[GW (G0W0@PBE)] HfSSe (P3m1), uniaxially strained by -1.5% along [0001]: calculated minimum vertical band gap = 2.450 eV
[DFT (PBE)] SrCaNi₄As₄ (C2/m) (remark: doubtful: it includes the strain energy of another functional's geometry): E_form = -0.63 eV per atom
[DFT (PBE)] WMo₃S₃Se₅ (P3m1): conduction-band effective mass = 0.62 m_e
[r2SCAN meta-GGA] ZrV₂N₃ (I4/mmm): lattice constant a = 3.046 Å, c lattice constant = 12.98 Å, mass density = 6.482 g/cm³, mean nearest-neighbour distance = 2.021 Å
[r2SCAN meta-GGA] W₂CSi (R3̄m): average DOS within approximately ±0.2 eV of the Fermi level = 0.513 states/eV per atom, ⟨vF⟩ = 5.267 10⁵ m/s
[r2SCAN meta-GGA] WTe₂ (tungsten ditelluride), 2D form, under an in-plane biaxial strain of +0.5%: electron affinity = 3.83 eV
[PBE+D4] alpha-silicon nitride, biaxially strained by +1% in the (0001) plane: calculated bandgap = 4.48 eV; vs experimental value: unstrained Si3N4 (P31c): optical gap 5.6 eV (powder, diffuse reflectance edge)
[SevenNet-0 (machine-learned potential)] Sr₂TiNbS₆ (P4/mmm): E_form = -1.39 eV per atom